First-principles data

MgYAlSi2 [P3m1] / vdW-DF3-opt1 / energy of formation: -0.41 eV/atom
cubic Fr2AgAsCl6 [Fm-3m, no. 225], (001) plane strained biaxially by -1.2% / r2SCAN / static permittivity: 15.0
tetragonal Au2Ag [I4/mmm, no. 139], in the unit cell of Au2In / r2SCAN / density of states within about 0.2 eV of the Fermi level: 0.258 states/eV per atom / mean Fermi velocity: 12.49 10⁵ m/s / Drude plasma energy (mean over directions): 7.698 eV / Drude plasma energy (in the basal plane): 7.524 eV / Drude plasma energy (along c): 8.033 eV / resistivity times mean free path, ρλ (mean over directions): 10.90 10⁻¹⁶ Ω m²
tetragonal ScTiPtGa [P4mm, no. 99] / MACE-MPA-0 (machine-learned potential) / lowest optical phonon at the zone centre (negative if imaginary): 83.28 cm⁻¹
cubic ScZn2 [Fd-3m, no. 227] / BEEF-vdW / density of states within about 0.4 eV of the Fermi level: 0.923 states/eV per atom / energy relative to the P6/mmm structure: 31.52 meV/atom
Ta2NbSn2 [P4/mbm] / r2SCAN / energy of formation: 0.21 eV/atom
monoclinic TiO2 [P21/c, no. 14] / PBEsol / volume: 24.1 Å³/atom; vs experimental value: TiO2 (P42/mnm): volume = 10.40 Å³/atom (diffraction)
TaZn2Al [P4/mmm] / PET-OMAD-S (machine-learned potential) / lowest optical phonon at the zone centre (negative if imaginary): 132.2 cm⁻¹
Co5Al4Sn [P4/mmm] / PBEsol / density of states within about 0.2 eV of the Fermi level: 0.513 states/eV per atom / shear modulus (Hill average): 97.77 GPa / Young's modulus (Hill average): 249.6 GPa / elastic constant C11: 313.4 GPa / elastic constant C12: 111.2 GPa / elastic constant C13: 136.4 GPa
orthorhombic Ba5P4 [Cmce, no. 64], (001) biaxial strain, ε_∥ = +3%, ε_⊥ = 0 / r2SCAN / mean distance to the nearest neighbour: 3.075 Å / shortest distance from Ba to its first shell of neighbours: 3.290 Å / longest distance from Ba to its first shell of neighbours: 4.104 Å
cubic CoS [F-43m, no. 216] / r²SCAN+SOC / density of states within about 0.4 eV of the Fermi level: 1.020 states/eV per atom
tetragonal In4PAs2Sb [P-4m2, no. 115] / HSE06 / calculated smallest direct gap: 0.364 eV
monoclinic ThSe2Cl2 [C2/m, no. 12] / r²SCAN+D3(BJ) / shortest distance from Cl to its first shell of neighbours: 2.782 Å / longest distance from Cl to its first shell of neighbours: 2.825 Å
monoclinic ZrTiV4Mo6 [C2/m, no. 12] / HSE06 (remark: without LO-TO splitting) / top optical phonon: 290 cm-1
tetragonal Rb2MgGeTe4 [I-42m, no. 121] / PET-OMAD-S (machine-learned potential) / elastic constant C44: 9.28 GPa / Poisson's ratio (Hill average): 0.250 / longitudinal speed of sound in a polycrystal: 2.588 km/s / transverse speed of sound in a polycrystal: 1.495 km/s / elastic Debye temperature: 152.5 K
tetragonal Hg5S2Se2Te [I-4m2, no. 119] / r2SCAN (remark: without LO-TO splitting) / top optical phonon: 242 cm-1
orthorhombic AsInO3 [Pna21, no. 33] / vdW-DF-cx (remark: doubtful: it includes the strain energy of another functional's geometry) / energy of formation: -1.35 eV/atom
Ga2Al3N5 [Imm2] / LDA / volume: 10.8 Å³/atom
YZrCu2 [Fm-3m] / PBEsol+SOC (remark: doubtful) / net moment: 0.00 μB/atom
tetragonal Zr2Ti2GeSi [P4mm, no. 99], (001) plane strained biaxially by -1% / HSE06 / volume: 17.5 Å³/atom
tetragonal Ti2Pt [I4/mmm, no. 139] / PBEsol+DMFT / largest lasting moment of a d shell in the paramagnet: 0.085 μB / largest instantaneous moment of a d shell: 1.632 μB / mass enhancement of the quasiparticles: 1.136
PdPt5Sn2 [I4/mmm] / revTPSS (remark: doubtful: it includes the strain energy of another functional's geometry) / energy of formation: -0.51 eV/atom
rhombohedral Sr2NiCu [R3m, no. 160] / r2SCAN / density: 4.125 g/cm³ / mean distance to the nearest neighbour: 2.773 Å / lattice constant a: 4.190 Å / lattice constant c: 23.63 Å / mean distance from the Ni site to its 3 nearest neighbours: 2.419 Å
trigonal GaB3N3As [P3m1, no. 156] / PBEsol / bulk modulus: 216 GPa